{"compound": "LiVPtZn", "space_group": "F-43m", "method": "PBEsol+DMFT", "maximum PM-phase persistent d-shell moment [μB]": 0.194, "maximum instantaneous local moment of a d shell [μB]": 2.097, "mass enhancement m*/m": 1.306}
{"compound": "LiHTe", "space_group": "No. 26", "method": "PBEsol", "remark": "doubtful", "electron band mass [m_e]": 0.45}
{"compound": "Ca4TaNbO9", "space_group": "No. 158", "method": "WC", "remark": "doubtful: it includes the strain energy of another functional's geometry", "formation energy [eV per atom]": -3.28}
{"compound": "CuAlC4N4", "space_group": "No. 215", "method": "HSE06", "theoretical E_g (direct) [eV]": 4.540}
{"compound": "copper iron sulfide", "space_group": "No. 82", "system": "+4.5% [001] uniaxial strain, lateral dimensions fixed", "observed": "unstrained CuFeS2 (chalcopyrite, tetragonal, I-42d): ordered moment = 3.85 μB (for Fe, powder neutron diffraction)", "method": "PBEsol", "D(E) averaged from about 0.2 eV below to about 0.2 eV above E_F [states/eV per atom]": 0.296, "highest spin magnetic moment among all atomic sites [μB]": 2.924, "uniaxial stress (tension positive) [GPa]": 4.419}
{"compound": "EuMgBi2", "space_group": "I4/mmm", "method": "PBEsol", "formation energy [eV per atom]": -0.63}
{"compound": "SrNiSO6", "space_group": "No. 149", "system": "(0001) plane strained biaxially by +1%, remaining dimensions unchanged", "method": "PBEsol", "hole effective mass (harmonic mean over directions) [m_e]": 2.593, "elastic strain energy [meV/atom]": 2.212, "average in-plane stress (σ_xx + σ_yy)/2 (tensile > 0) [GPa]": 3.550}
{"compound": "Hf2SnS4Se2", "space_group": "P3m1", "system": "at 2 GPa", "method": "r²SCAN+rVV10", "average volume per atom [Å³ per atom]": 22.3}
{"compound": "Ca3Zn2Ga", "space_group": "No. 164", "method": "r2SCAN", "D(E) averaged from about 0.4 eV below to about 0.4 eV above E_F [states/eV per atom]": 0.534}
{"compound": "CdIn4P4S", "space_group": "R3m", "system": "-1% biaxial strain in the (0001) plane", "method": "r2SCAN", "average volume per atom [Å³ per atom]": 25.4}
{"compound": "VTe2", "space_group": "Pnnm", "method": "r2SCAN", "remark": "not the ground state; doubtful: it includes the strain energy of another functional's geometry", "formation energy [eV per atom]": -0.38}
{"compound": "PtAu4Mg4", "space_group": "No. 139", "method": "LDA (VWN)", "theoretical energy gap [eV]": 0.00}
{"compound": "Rb3CrO4", "space_group": "No. 121", "method": "PBEsol", "magnetic moment per atom [μB/atom]": 0.12}
{"compound": "LuTi2Ir2", "space_group": "No. 139", "method": "r²SCAN+rVV10", "formation energy [eV per atom]": -0.86}
{"compound": "C8H14O6Se2", "space_group": "No. 2", "method": "HSE06+D3", "density [g/cm³]": 2.140, "mean nearest-neighbor separation [Å]": 1.167, "lattice constant a [Å]": 6.483, "unit-cell edge length b [Å]": 6.760, "lattice parameter c [Å]": 7.213, "average distance from the Se site to its first coordination shell [Å]": 1.686}
{"compound": "BaTiS4", "space_group": "No. 15", "system": "under biaxial strain of -1% in the (100) plane", "method": "r2SCAN", "longest S–neighbour distance in the first coordination sphere [Å]": 2.232, "out-of-plane strain normal to (100) [%]": 0.766}